DFT results

| Formula | Symmetry | Case | measured | Method | Result |
|---|---|---|---|---|---|
| TiTcNiAl | F-43m, #216 | - | - | WC | heat of formation -0.5 eV/atom |
| Ti₁₀B₅CSi₄ | Pm, #6 | - | - | HSE06 | mean density of states in a window of roughly ±0.4 eV centred on EF 0.332 states/eV per atom |
| Y₂PdMn₃In₄ | P-4m2, #115 | - | - | r2SCAN | heat of formation -0.3 eV/atom |
| HfZrNiCo | F-43m, #216 | - | - | r2SCAN | calculated band gap 0.0 eV |
| Hg₃ZnS₂Se₂ | Cmm2, #35 | uniaxially strained by -3% along [100] | - | PET-OMat-S+D3(BJ) (machine-learned potential) | strain-induced change in total energy 3.278 meV atom⁻¹; uniaxial stress (+ tensile, − compressive) -1.278 GPa |
| C₈H₁₀Se₄ | P2₁, #4 | - | - | r2SCAN+D3(BJ) | reciprocal of the direction-averaged inverse hole effective mass 1.712 m0 |
| L12 CrPd₃ | - | ε_biax = +0.8% in the (001) plane | - | r2SCAN | mean density of states in a window of roughly ±0.4 eV centred on EF 1.101 states/eV per atom; maximum local spin moment 3.578 Bohr magnetons; strain-induced change in total energy 0.862 meV atom⁻¹; mean in-plane normal stress in the tension-positive convention 1.131 GPa |
| C₁₂H₄I₄Se₂S₄ | P-1, #2 | under 8 GPa | - | r2SCAN+rVV10 | longest S bond length in the first coordination shell 1.710 Å; relative volume variation -20.00 % |
| SiC | P3m1, #156 | +1.5% [11-20]/[0001] shear strain | unstrained SiC (6H, P63mc): band gap = 3.0 eV (300 K) | mBJ | calculated band gap 2.6 eV |
| Cu₃AsS₄ | Pmc2₁, #26 | - | Cu3AsS4 (Pmn21): volume = 18.46 Å³/atom (diffraction) | PBEsol | mean atomic volume 18 Å³ per atom |
| Rb₂NaTa₃S₉ | P-3m1, #164 | - | - | SevenNet-0 (machine-learned potential) | shear modulus (VRH average) 30.98 GPa; Hill-averaged Young's modulus 81.20 GPa; elastic modulus C11 116.2 GPa; elastic modulus C12 44.68 GPa; elastic modulus C13 54.23 GPa; elastic modulus C33 103.8 GPa |
| PbBi₂S₄ | R-3m, #166 | - | - | r2SCAN | electron effective mass m* 0.24 m0 |